Experiment gives Mg0.5Zn0.5O (alloy, P63mc) a band gap of 4.5 eV (film). WC predicts that ordered Mg$_{0.5}$Zn$_{0.5}$O (Cm) has a computed direct band gap of 1.894 eV.
rSCAN gives ordered PbZr$_{0.5}$Ti$_{0.5}$O$_3$ (R3m) a computed direct band gap of 3.092 eV.
LDA predicts that YI$_3$ (C2/m) has a computed direct band gap of 2.231 eV.
r²SCAN gives GaAlSb2 (P3m1) a computed direct band gap of 0.542 eV.
HSE06@PBE gives orthorhombic HCl a computed direct band gap of 7.245 eV.
HSE06@PBE gives ordered Ga$_{0.5}$Al$_{0.5}$As (Cm) (-0.8% uniaxial deformation along [100]) a computed direct band gap of 1.863 eV.
PBE0@PBE gives GeC (R$\bar{3}$m) a computed direct band gap of 3.421 eV.
PBE+SOC gives an atomically thin sheet of ordered Sn$_{0.25}$Ge$_{0.75}$Se (both in-plane lattice constants changed by +0.8%) a computed direct band gap of 1.198 eV.
r2SCAN+D3(BJ) gives MgSnSi$_2$O$_7$ (C2) a computed direct band gap of 4.446 eV.
HSE06@PBE gives SnMoO$_5$ (P2$_1$/m) ((001) biaxial strain, ε = +1.6%) a computed direct band gap of 4.501 eV.
GGA-PBE gives Mg3ZnO4 (Cmmm) (+2.4% biaxial strain in the (001) plane) a computed direct band gap of 2.934 eV.
AM05 predicts that LaY2ScO6 (R3) (+1% uniaxial strain along [11-20]) has a computed direct band gap of 4.380 eV.